First-principles data

r2SCAN gives GeS2 [P21, #4] a ΔHf of -0.31 eV atom⁻¹. In experiments on GeS2 (P21/c), the formation enthalpy is -125 kJ/mol (at 298 K, by fluorine bomb calorimetry).
r2SCAN gives Ru5Ni [P-6m2] (at 20 GPa) a cell volume per atom of 12.4 Å^3/atom.
r2SCAN gives intermetallic TiRuAl2 [F-43m, #216] (biaxially strained by +2.4% in the (001) plane) a volumetric mass density of 5.808 g/cm³, an average nearest-neighbor distance of 2.663 Å, a minimum first-shell distance around Ti of 2.663 Å, a longest Ti–X distance (X = first-shell neighbor) of 2.663 Å and a perpendicular strain ε⊥ along the (001) normal of -3.345 %.
r2SCAN predicts that Cd2OTe [I-42d, #122] has a cell volume per atom of 23.8 Å^3/atom.
BEEF-vdW gives Ta3VC4 (tantalum vanadium carbide) [Pm-3m, #221] a ΔHf of -0.56 eV atom⁻¹.
PBEsol+SOC gives SnSeTe [C2/m, #12] a theoretical energy gap of 0.00 eV.
LDA gives ZrGaSe (zirconium gallium selenide) [P4/nmm, #129] a cell volume per atom of 18.3 Å^3/atom.
PBEsol gives K3O4Cl [I4/mmm, #139] a cell volume per atom of 20.4 Å^3/atom.
HSE06 gives GaAl3P3Sb [Cm, #8] (ε_[010] = -3%, uniaxial) a theoretical minimum vertical band gap of 0.782 eV, a strain energy per atom of 8.115 meV atom⁻¹ and a stress along the uniaxial loading direction (positive for tension) of -3.905 GPa.
HSE06 gives MgZnS2 (magnesium zinc sulfide) [Pna21, #33] (biaxially strained by -0.5% in the (001) plane) a theoretical energy gap of 4.05 eV.
HSE06 gives intermetallic Ti2NbMoAl4 [Pmmm, #47] (remark: doubtful: it includes the strain energy of another functional's geometry) a ΔHf of -0.40 eV atom⁻¹.
HISS gives Pb2TiNbO6 (lead titanium niobium oxide) [P4/mmm, #123] (biaxially strained by +2% in the (001) plane) a minimum optical phonon frequency ω_min at the Γ point (imaginary modes negative) of -69.98 cm^-1.
r2SCAN predicts that ZnCN2 [I-42d] (-1% uniaxial strain along [110]) has a cell parameter a of 8.743 Å, a unit cell dimension c of 5.432 Å, a volumetric mass density of 3.372 g/cm³, an average nearest-neighbor distance of 1.410 Å, a minimum first-shell distance around N of 1.223 Å and a longest N–X distance (X = first-shell neighbor) of 1.224 Å. In experiments on unstrained ZnCN2 (I-42d), a = 8.805, c = 5.433 Å (293 K, diffraction).
HSE06 predicts that SrMn2Sn2 [I4/mmm] has a ΔHf of -0.40 eV atom⁻¹.
r2SCAN predicts that In3GaAlN5 (indium gallium aluminum nitride) [R3m, #160] (+3% biaxial (10-10) strain at constant perpendicular cell length) has an average nearest-neighbor distance of 2.039 Å, a minimum first-shell distance around Ga of 1.963 Å and a longest Ga–X distance (X = first-shell neighbor) of 2.087 Å.
PBEsol gives BeCdSn2SbAs3 [Cm, #8] a S-wave velocity of the polycrystalline material of 2.280 km/s and a Debye temperature derived from elastic moduli of 255.2 K.
r²SCAN+D3(BJ) predicts that ZnCdN4F4 [C2/m, #12] (remark: doubtful) has a directionally averaged hole effective mass (harmonic mean) of 3.624 m₀.
LDA predicts that SnGe12Si3 [P3m1] has a cell volume per atom of 22.0 Å^3/atom.
PBEsol gives ScZrIn [I4mm] a B0 of 86 GPa.
PBEsol predicts that Pb3HgSeTe3 [Amm2, #38] has a minimum optical phonon frequency ω_min at the Γ point (imaginary modes negative) of 24.24 cm^-1.
PBEsol gives CdB2GeO6 [R-3, #148] a Hill shear modulus of 70.70 GPa, a Young's modulus (Voigt–Reuss–Hill average) of 184.7 GPa, a C11 of 349.9 GPa, a C12 of 127.6 GPa and a C13 of 98.43 GPa.
PBEsol gives Al6SbAs5 [Cm, #8] a ΔHf of -0.13 eV atom⁻¹.
PBEsol predicts that CdHg3ZnSe5 (cadmium mercury zinc selenide) [Imm2, #44] (at 4 GPa) has a cell volume per atom of 25.6 Å^3/atom.
HSE06 gives h-WO3 [P6/mmm, #191] a ΔHf of -2.07 eV atom⁻¹. As measured, WO3 (P21/c) has a formation enthalpy of -842.9 kJ/mol.